First-principles data

GFN1-xTB (tight binding) run on ordered Sn0.25Ge0.5Si0.25 (space group No. 8), ordered, space group R3m, 25% unlike pairs finished: average volume per atom = 25.7 A^3/atom
DFT (PBEsol) run on Ge3SiO8 (space group R-3), +2.4% biaxial strain in the (0001) plane, other dimensions held finished: calculated minimum direct band gap = 1.013 eV
optB88-vdW run on Pd (space group Fm-3m) finished: average DOS within approximately ±0.2 eV of the Fermi level = 2.204 states/eV per atom, ⟨vF⟩ = 2.793 10⁵ m/s, GH = 42.21 GPa, polycrystalline Young's modulus (Hill) = 117.2 GPa, elastic tensor component C11 = 205.6 GPa, elastic tensor component C12 = 158.9 GPa [experiment: shear modulus 43.44 GPa (fcc (A1)), Young's modulus 117 GPa (fcc), C11 222.13 GPa (single crystal, 293 K, ultrasonic), C12 176.04 GPa (fcc, single crystal, 300 K, adiabatic)]
DFT (PBE) run on CsMnI3 (space group P63/mmc) finished: cell parameter a = 8.379 angstrom, cell length c = 6.971 angstrom, ρ = 4.455 g/cm³, mean NN distance = 3.165 angstrom [experiment: a = 8.19, c = 6.958 Å (diffraction)]